monoclinic TaAsO4 [C2/m] by r2SCAN+rVV10 => hole effective mass mh* at 7° from the (001) normal 1.4 m_0, hole effective mass at 7° from the a axis 1.9 m_0, hole effective mass along b 4.5 m_0
cubic V3Mn2Ca3O12 [Ia-3d] by r2SCAN+U => mean Bader atomic volume of calcium 11.6 Å3, mean Bader atomic volume of manganese 9.2 Å3, mean Bader atomic volume of vanadium 7.8 Å3, mean Bader atomic volume of oxygen 14.1 Å3
tetragonal PuNp4S10 [I4/m] by r2SCAN => mean Bader atomic volume of neptunium 18.6 Å3, mean Bader atomic volume of plutonium 18.5 Å3, mean Bader atomic volume of sulfur 24.9 Å3
BaGeTeO6 [P-6c2] by r2SCAN => VB1–VB2 splitting 0.08 eV
tetragonal Mn4PaGdSi4 [P4/mmm] by r2SCAN => L* 75, a* -3, CIE 1976 b* coordinate 4, CIELAB chroma C* 5
orthorhombic CoZr2Ge [Pmn21] by r2SCAN => net spin moment 0.00 μB/atom
monoclinic RhFr4O4 [C2/m] by r2SCAN+rVV10 => mean Bader atomic volume of francium 36.9 Å3, mean Bader atomic volume of rhodium 17.9 Å3, mean Bader atomic volume of oxygen 15.8 Å3
monoclinic Ir2Zr2Ge [C2/c] by r2SCAN => N(EF) with SOC 0.46 per eV per atom
orthorhombic Sn2CuTlS4 [Cmcm] by r2SCAN => solar absorptivity of the opaque material 61 %, luminous transmittance of a 10 nm thick film 59 %, width of the energy range where the principal components of Re ε differ in sign 0.00 eV, ⟨ε2^inter⟩ (800–2500 nm) 21
Pa2H2SeS [P-3m1] by r2SCAN => enthalpy of formation -1.24 eV atom⁻¹
orthorhombic AuPd14Te [Amm2] by r2SCAN => palladium 4d density of states at the Fermi energy per eV per palladium atom 1.20, gold 5d density of states at the Fermi energy per eV per gold atom 0.22, tellurium 5s density of states at the Fermi energy per eV per tellurium atom 0.090, tellurium 5p density of states at the Fermi energy per eV per tellurium atom 0.46
Y3RhIr2In3 [P-62m] by r2SCAN => intensity reflection coefficient at 450 nm 51 %, intensity reflection coefficient at 550 nm 45 %, intensity reflection coefficient at 633 nm 47 %, intensity reflection coefficient at 650 nm 49 %
tetragonal Ga2Rh2La [P4/nmm] by r2SCAN => mean atomic volume 18.8 Å³ per atom
SnMo6S8 [R-3] by r2SCAN => plasma energy ħω_p 1.62 eV, root mean square (RMS) electron velocity on the Fermi surface 1.62 ×10⁵ m/s, product of resistivity and mean free path 33.1 ×10⁻¹⁶ Ω m², smallest intraband plasma frequency 1.49 eV, ħω_p (max) 1.84 eV, resistivity × MFP along the best axis 27.5 ×10⁻¹⁶ Ω m²
rhombohedral MoAg6F12 [R-3] by HSE06 => max. abs. magnetic moment per Mo atom (within atomic spheres) 0.55 μ_B, max. abs. magnetic moment per Ag atom (within atomic spheres) 0.11 μ_B
Ag3FeF8 [P1] by r2SCAN+U => electric field gradient Vzz at Fe -6.02 ×10²¹ V/m², EFG asymmetry parameter η at the Fe site 0.21
hexagonal SnZnLa [P63/mmc] by r2SCAN => 5d-projected electron count per La site in the occupied bands 2.3, occupied La 5d band centre relative to EF -2.19 eV, 4f-projected electron count per La site in the occupied bands 0.1, occupied La 4f band centre relative to EF -1.61 eV, 3d-projected electron count per Zn site in the occupied bands 9.9, occupied Zn 3d band centre relative to EF -7.59 eV
tetragonal PtCoFe4Si2 [P-4m2] by r2SCAN => intensity reflection coefficient at 450 nm 50 %, intensity reflection coefficient at 550 nm 53 %, intensity reflection coefficient at 633 nm 59 %, intensity reflection coefficient at 650 nm 60 %
hexagonal FeMg15 [P-6m2] by r2SCAN => 3d-projected electron count per Fe site in the occupied bands 6.7, occupied Fe 3d band centre relative to EF -2.95 eV
La2CuFeO6 [C2/m] by r2SCAN+U => energy above the ground-state hull 0.0 meV atom⁻¹, density 6.94 g/cc
ZrTe2 [C2/m] by r2SCAN+rVV10 => enthalpy of formation -0.98 eV atom⁻¹ [measured: ZrTe2 (P-3m1): formation enthalpy = -294.1 kJ/mol (powder, 298.15 K, fluorine combustion calorimetry)]
tetragonal ScCeSi [I4/mmm] by r2SCAN => mean atomic volume 24.7 Å³ per atom [measured: volume = 24.26 Å³/atom (diffraction)]
Zn2Ga5Al4 [P-1] by r2SCAN => intensity reflection coefficient at 450 nm 92 %, intensity reflection coefficient at 550 nm 92 %, intensity reflection coefficient at 633 nm 92 %, intensity reflection coefficient at 650 nm 92 %
CaNi4Bi12 [Im-3] by r2SCAN+rVV10 => plasma energy ħω_p 3.44 eV, root mean square (RMS) electron velocity on the Fermi surface 4.70 ×10⁵ m/s, product of resistivity and mean free path 21.6 ×10⁻¹⁶ Ω m²